MACE-MPA-0 (machine-learned potential) run on As4Co2La2NiPt [C222] finished: bulk elastic modulus = 96 GPa
PET-OMAD-S+D3(BJ) (machine-learned potential) run on AlGaSSe [P3m1] (remark: without LO-TO splitting) finished: ω_max(Γ) = 433 1/cm
DFT (LDA) run on AsFe5Si [P4/mmm] finished: D(E) averaged from about 0.2 eV below to about 0.2 eV above EF = 1.402 states/eV per atom, DOS spin polarization near EF = -43.32 %, largest single-site spin moment (m_max) = 2.160 μB
DFT-PBEsol run on As4GaIn4P [Imm2] finished: E_form = -0.21 eV atom⁻¹
GFN1-xTB (tight binding) run on AlGa2P3 [P3m1], +2% biaxial strain in (0001), no Poisson relaxation finished: strain energy = 8.959 meV/atom, mean in-plane stress σ∥ (positive = tensile) = 3.091 GPa
hybrid DFT (HSE06) run on titanium monosulphide [P-6m2] finished: calculated band gap = 0.00 eV
DFT-PBEsol run on Cs3K3S2Se3Te [R3] finished: cell volume per atom = 38.5 Å3/atom
DFT (r2SCAN) run on Ti3NbCN3 [Pmm2] finished: total EPC strength λ = 0.790, electron mean free path λ (300 K) = 3.363 nm
DFT-PBEsol run on Ga4NP2As [Cm], +1.2% biaxial strain in the (001) plane finished: lowest Γ-point phonon frequency excluding acoustic modes (imaginary reported as negative) = 72.53 1/cm
DFT-PBEsol run on Al3GaIn2N6 [P3m1] finished: harmonic average of the effective mass of holes over crystal directions = 0.629 m0, shear modulus (VRH average) = 83.64 GPa, VRH Young's modulus = 215.7 GPa, second-order elastic constant C11 = 286.8 GPa, second-order elastic constant C12 = 113.5 GPa
DFT (LDA) run on AuC2Li [P-6m2] (remark: without LO-TO splitting) finished: ω_max(Γ) = 2052 1/cm [experimental value: highest zone-centre phonon 1998 cm⁻¹ (Raman)]
hybrid DFT (HSE06) run on LaCo2B2 [I4/mmm], -2% biaxial strain in the (001) plane (remark: without LO-TO splitting) finished: ω_max(Γ) = 642 1/cm